Calculations on BaYMn₄P₄ (P4/mmm) with DFT-r2SCAN yield a formation enthalpy of -0.97 eV/atom. With DFT-r2SCAN, we obtain for KCaBO3 (C2/c) a mean atomic volume of 13.4 Å³/atom. Calculations on AgCd₂AlSe₄ (I4̄2m) with DFT-r2SCAN yield a net spin moment of 0.00 μB per atom. With AFQMC on cohesion (against r2SCAN), we obtain for BaCaF₄ (Cmc2₁) an auxiliary-field quantum Monte Carlo correction to the cohesive energy of -0.10 eV/atom. Calculations on the (001) surface of CaFe2O4-type NaTi₂O₄ with DFT-r2SCAN yield an electron work function of 2.97 eV. Calculations on BaCd (Pm3̄m) with DFT-r2SCAN yield a density ρ of 5.45 g/cc, a formation energy ΔEcp relative to the most competing phases of -22 meV/atom, an energy of cohesion of 1.90 eV/atom and a Fermi-level density of states of 0.71 per eV per atom. With r2SCAN+rVV10, we obtain for Mg₅O₄(OH)₂ (R3̄m) a mean atomic volume of 8.6 Å³/atom. Calculations on Ba₄OF₆ (P6₃mc) with DFT-HSE06 yield a Young's modulus calculated with HSE06 of 28 GPa, a HSE06 shear modulus G of 10 GPa, a bulk modulus calculated with the HSE06 hybrid functional of 44 GPa and a specific stiffness (E/ρ) of 5.52 GPa cm³/g. In experiments on Y3Al5O12 (Ia-3d), the formation enthalpy is -7177 kJ/mol, or -3.719 eV/atom (298 K, calorimetry). With DFT-r2SCAN, we obtain for YAG (Y₃Al₅O₁₂) (Ia3̄d) a formation enthalpy of -3.58 eV/atom. Experimentally, MgSe (Fm-3m) has a bulk modulus of 62.8 GPa (powder, energy-dispersive X-ray diffraction under pressure). Calculations on zinc-blende MgSe with r2SCAN+rVV10 yield a bulk modulus K of 51 GPa. Calculations on MnGa₂ (P4/mmm) with DFT-r2SCAN yield a bulk modulus K of 83 GPa. With DFT-r2SCAN, we obtain for Li₂ZrS₃ (C2/m) a computed minimum vertical gap between the valence and conduction bands of 1.84 eV. With r2SCAN+U, we obtain for SrMn₂F₆ (P3̄1m) a density ρ of 3.76 g/cc and a formation energy ΔEcp relative to the most competing phases of 37 meV/atom. With r2SCAN+rVV10, we obtain for the (114) surface of Ca₄SnS₅ (I4/mmm) a γ_surf of 0.66 J/m^2. With DFT-r2SCAN, we obtain for ScTe (Fm3̄m) a formation enthalpy of -1.26 eV/atom. Calculations on PdSeS (P2₁2₁2₁) with an optimally tuned hybrid (PBE-based, with a spin-orbit correction) yield an excess of the minimum direct energy gap over Eg as predicted by the optimally tuned hybrid of 0.73 eV. Calculations on the (010) surface of MnAlGe (Fdd2) with DFT-r2SCAN yield a γ_surf of 1.08 J/m^2. With r2SCAN+U, we obtain for Ca2MnTaO6 (P21/m) a formation enthalpy of -3.08 eV/atom. With DFT-r2SCAN, we obtain for MgZr₆O₁₂ (R3̄) a maximum local magnetic moment of 0.12 μB, a magnetic polarization J of 0.10 T, an absolute value of the spin polarization at EF of 59 % and a ferromagnetic stabilization energy relative to the lowest competing magnetic order of 7 meV per magnetic atom. With DFT-r2SCAN, we obtain for BaPt₂S₃ (P4₁2₁2) a bulk modulus K of 71 GPa. With DFT-r2SCAN, we obtain for BaSe₂O₅ (P2₁/c) a shear modulus of 20 GPa and a Young's modulus E of 52 GPa. With r2SCAN+U, we obtain for Cu₂NiSiO₅ (C2/c) a formation enthalpy of -1.47 eV/atom. Calculations on the (105) surface of CaNi₂SiAs (I4mm) (treated as non-magnetic) with DFT-r2SCAN yield a γ_surf of 1.16 J/m^2. Calculations on Zn₅Se₄S (I4̄) with r2SCAN+rVV10 yield a mean atomic volume of 21.8 Å³/atom. With DFT-r2SCAN, we obtain for TcRu (P6̄m2) a shear modulus of 189.2 GPa and a Young's modulus E of 477 GPa. With DFT-HSE06, we obtain for TlAuS₂ (P4/mbm) a formation enthalpy of -0.18 eV/atom. In experiments on WO2 (P21/c), the volume is 11.09 Å³/atom (diffraction). With DFT-r2SCAN, we obtain for rutile WO₂ a mean atomic volume of 11.0 Å³/atom. With DFT-r2SCAN, we obtain for the (11-3) surface of CaLaNiFeO6 (Pc) (remark: may be polar) a γ_surf of 1.24 J/m^2. Calculations on 1T-CrSe₂ with DFT-r2SCAN yield a mean atomic volume of 20.9 Å³/atom. With r2SCAN+rVV10, we obtain for AgBiSCl₂ (Cmcm) a density ρ of 5.89 g/cc, a formation energy ΔEcp relative to the most competing phases of -21 meV/atom and an energy of cohesion of 3.09 eV/atom. Calculations on Hg3Se2S (Cc) with r2SCAN+rVV10 yield a shear modulus of 13 GPa and a Young's modulus E of 35 GPa. With DFT-r2SCAN, we obtain for Ti₄Os₃Be (Im3̄m) a mean atomic volume of 14.3 Å³/atom.